Computed values

crystal  symmetry  system  lab value  functional  remark  result
ZrNbCN  P4/mmm  -1.5% uniaxial strain along [001], other dimensions held  -  r2SCAN  -  lowest q = 0 optical phonon frequency ν_opt (minus sign if imaginary) 200.7 cm⁻¹
trigonal CoPtNi4Cu2  P3m1, No. 156  P = 5 GPa  -  PBE  -  net magnetization 0.55 μB/atom
monoclinic GeSi2N4  Cc, No. 9  -1.5% equibiaxial strain in (001)  -  HSE06@PBE  -  calculated electronic band gap 5.10 eV
TiRuCN  Cm  -  -  PET-MAD-S 1.6 (machine-learned potential)  -  enthalpy of formation -0.51 eV/atom
cubic Ba2ZrSnO6  Fm-3m, No. 225  -  -  RPBE  doubtful  m_h* (harmonic average over directions) 1.196 m0
trigonal TiNbCrN3  P-3m1, No. 164  P-3m1 ordering, 33% unlike pairs  -  LDA  doubtful: it includes the strain energy of another functional's geometry  relative energy E_rel (reference: P3m1 ordering) -1.915 meV/atom
rhombohedral NaMoO2  R-3m, No. 166  +1.5% equibiaxial strain in (11-20)  -  PBEsol  -  mean atomic volume 10.4 A^3/atom
monoclinic Ti3SiSe8  C2/m, No. 12  -  -  PET-MAD-S 1.6 (machine-learned potential)  -  enthalpy of formation -0.90 eV/atom
orthorhombic Si5C4Ge  Imm2, No. 44  uniaxially strained by -1% along [010]  -  r2SCAN  -  mean density of states in a window of roughly ±0.2 eV centred on E_F 0.069 states/eV per atom; strain energy 1.239 meV/atom; uniaxial tensile stress (negative in compression) -3.395 GPa
tetragonal Sr2TiNbO6  P4/mmm, No. 123  +1.6% equibiaxial strain in (100)  -  PBEsol  -  mean density of states in a window of roughly ±0.2 eV centred on E_F 0.215 states/eV per atom; strain energy 6.429 meV/atom; average in-plane stress (tensile positive) 5.210 GPa
tetragonal Cu2CdZnO4  P4/mmm, No. 123  -  -  PBEsol  -  enthalpy of formation -0.72 eV/atom
orthorhombic HfSiO4 (hafnium orthosilicate)  Fmmm, No. 69  -  -  HSE06@PBE  -  calculated smallest direct gap 5.963 eV
hexagonal ZnTe (zinc telluride)  P63mc, No. 186  -  ZnTe (F-43m): volume 28.22 Å³/atom (diffraction)  PET-MAD-S 1.6 (machine-learned potential)  -  mean atomic volume 28.5 A^3/atom
tetragonal SrPbZr2O6  P4/mmm, No. 123  -  -  LDA  doubtful: it includes the strain energy of another functional's geometry  enthalpy of formation -3.19 eV/atom
rhombohedral Fe2MnNi2  R-3m, No. 166  -  -  MACE-MPA-0 (machine-learned potential)  without LO-TO splitting  ω_max(Γ) 277 cm⁻¹
monoclinic Ag5NiSn2  Pm, No. 6  +1% equibiaxial strain in (100)  -  rSCAN  -  mean density of states in a window of roughly ±0.2 eV centred on E_F 0.363 states/eV per atom
orthorhombic BiInS2Te  Imm2, No. 44  -  -  r2SCAN  -  mean atomic volume 36.2 A^3/atom
tetragonal Ba2TiMoO6  P4/mmm, No. 123  -  -  PET-OMAD-S (machine-learned potential)  -  stiffness matrix element C44 95.39 GPa; isotropic Poisson ratio (VRH) 0.265; longitudinal sound speed in the polycrystalline material 6.844 km/s; aggregate shear-wave velocity V_S 3.868 km/s; θ_D from elastic constants 548.1 K
rhombohedral Ba2CdB6O12  R-3, No. 148  -  -  PBEsol  -  calculated smallest direct gap 4.853 eV
rutile-type iridium dioxide  -  -  volume 10.68 Å³/atom (diffraction)  vdW-DF2  -  mean atomic volume 11.6 A^3/atom
rhombohedral Y4AgHg2Ga  R-3m, No. 166  -  -  PBEsol  -  mean atomic volume 23.7 A^3/atom
MoReTe4  P-6m2  -  -  vdW-DF-cx  -  mean atomic volume 25.0 A^3/atom
hexagonal AuNiSn2  P-6m2, No. 187  -2.4% equibiaxial strain in (0001)  -  AM05  -  mean atomic volume 19.1 A^3/atom
tetragonal La2FeAlO6  I4/m, No. 87  -  -  BLYP  doubtful: it includes the strain energy of another functional's geometry  enthalpy of formation -2.89 eV/atom